First-principles data

1T-hafnium disulphide was studied in HSE06+D3(BJ), where its theoretical E_gap equals 1.85 eV. As measured, it has a band gap of 2.0 eV (1T layered).